First-principles data

| Crystal | Space group | System | Method | Remark | Result | experiment |
|---|---|---|---|---|---|---|
| AsIrPPb | P3m1 | +2% (0001) biaxial strain | LAK | - | density of states N(E) averaged over approximately EF ± 0.2 eV 0.400 states/eV per atom; average electron speed at the Fermi level 6.351 10⁵ m/s | - |
| CuMnO₂ | C2/m | -0.75% [010] uniaxial strain | PBEsol | - | magnetization M 1.00 μB per atom | - |
| InSb₃Te₆ | - | nanosheet | PBEsol | doubtful | E_vac − E_CBM 4.82 eV | - |
| Nb₃O₈Ti | Immm | -1% (001) biaxial strain | CHGNet 0.3.0 (machine-learned potential) | - | mean atomic volume 11.7 Å³ per atom | - |
| Co₄CuNi₃ | Pmmm | - | PET-OMat-S (machine-learned potential) | without LO-TO splitting | highest-frequency Γ mode without LO–TO splitting 268 1/cm | - |
| TiCSi2O8 | P3 | - | PBE | - | E_form -2.38 eV atom⁻¹ | - |
| Pb₃Si₃Sn₂ | R3m | - | SCAN | doubtful: it includes the strain energy of another functional's geometry | E_form 0.31 eV atom⁻¹ | - |
| FeOCl | - | sheet | MACE-MPA-0 (machine-learned potential) | not the ground state | average in-plane Young's modulus of the sheet 117.2 N/m | - |
| GeO₇SiY₂ | Cm | -0.5% (010) biaxial strain | r²SCAN | - | computed Eg^dir 5.010 eV | - |
| AsBaHg₂P | P4mm | - | r²SCAN | - | mean atomic volume 30.4 Å³ per atom | - |
| O₈V₃W | Cmmm | - | rev-vdW-DF2+U | - | maximum site-projected spin moment 1.796 μ_B | - |
| LiAlIr4O8 | F-43m | - | MACE-MPA-0 (machine-learned potential) | - | mean atomic volume 11.1 Å³ per atom | - |
| C₂NbSi | P3m1 | - | PBEsol | - | density of states N(E) averaged over approximately EF ± 0.2 eV 0.252 states/eV per atom | - |
| K₂Li₈NbO₁₀Ta | P1 | +0.8% (010) biaxial strain | LDA | - | d_max from Ta to its first coordination shell 2.294 angstrom; strain along the (010) plane normal -0.324 % | - |
| O₆PbSrTi₂ | P4/mmm | -3% [001] uniaxial strain | r²SCAN | doubtful | directionally averaged hole effective mass (harmonic mean) 1.667 m₀ | - |
| NiPdRh4S8 | F-43m | - | PET-OMat-S (machine-learned potential) | - | mean atomic volume 17.0 Å³ per atom | - |
| Mg3CTe | Pm-3m | -1.6% biaxial strain in the (001) plane | PBEsol | - | mean atomic volume 17.4 Å³ per atom | - |
| InScSeTe₂ | R3m | - | rVV10 | - | E_form -0.76 eV atom⁻¹ | - |
| ordered Ba₀.₇₅Sr₀.₂₅Te | Pm3̄m | +2% [110] uniaxial strain | revPBE+D3(BJ) | - | average high-frequency dielectric constant 6.008; orientationally averaged refractive index in the long-wavelength limit 2.451 | - |
| GeHfSiZr | Pm | +1% (001) biaxial strain | PBEsol | - | density of states N(E) averaged over approximately EF ± 0.2 eV 0.294 states/eV per atom; strain energy per atom 2.501 meV per atom; mean biaxial stress (tension positive) 2.491 GPa | - |
| Al₂O₆PbZr | R32 | - | MACE-MPA-0+D3(BJ) (machine-learned potential) | without LO-TO splitting | highest-frequency Γ mode without LO–TO splitting 761 1/cm | - |
| rock-salt titanium monoboride | Fm3̄m | - | MACE-MPA-0 (machine-learned potential) | - | arithmetic mean of the Voigt and Reuss shear moduli 100.0 GPa; VRH Young's modulus 255.3 GPa; elastic stiffness c11 415.5 GPa; elastic stiffness c12 77.31 GPa; elastic stiffness c44 69.35 GPa; Hill-averaged Poisson ratio 0.276 | TiB (phase not stated): Young's modulus 371 GPa (reinforcing phase in titanium alloy) |
| LaYNi2Se6 | P4/mmm | - | PBE | - | density ρ 6.311 g/cm^3; mean NN distance 2.558 angstrom; a-axis lattice constant 4.707 angstrom; length of lattice vector c 9.724 angstrom; average Se-site bond length (2 nearest neighbors) 2.399 angstrom | - |
| Ge₂Ni₃PdSi₂ | Pm | - | PBE | - | density of states N(E) averaged over approximately EF ± 0.2 eV 0.301 states/eV per atom | - |
| Mo₂NbW₂ | Fmmm | - | PBEsol | - | d_max from Nb to its first coordination shell 3.217 angstrom | - |
| Al₂As₂InP | Imm2 | -1.2% (010) biaxial strain | HSE06@PBE | - | computed energy gap 2.06 eV | - |
| ordered Sc₀.₅Ga₀.₅N | P4/mmm | -1.6% [100] uniaxial strain | r²SCAN | - | mean atomic volume 10.5 Å³ per atom | - |
| NbO₆Sr₂Zr | P4/mmm | relaxed from P4mm | MACE-MPA-0 (machine-learned potential) | - | mean atomic volume 14.2 Å³ per atom | - |
| ClNPt₂ | P4̄m2 | -0.8% (001) biaxial strain | PET-OMat-S (machine-learned potential) | - | strain energy per atom 0.836 meV per atom; mean biaxial stress (tension positive) -1.074 GPa | - |
| N₂NbTi | C2/m | -1.6% [100] uniaxial strain | PET-OMAD-S (machine-learned potential) | - | mean atomic volume 9.9 Å³ per atom | - |
| laffittite (AgAsHgS₃) | - | - | SCAN | - | computed Eg^dir 1.486 eV | optical gap 1.9 eV (at an unstated temperature) |
| sodium oxide (Na₂O) | P6₃/mmc | - | PBEsol | doubtful: it includes the strain energy of another functional's geometry | E_form -1.06 eV atom⁻¹ | Na2O (Fm-3m): formation enthalpy -415.9 kJ/mol (298 K) |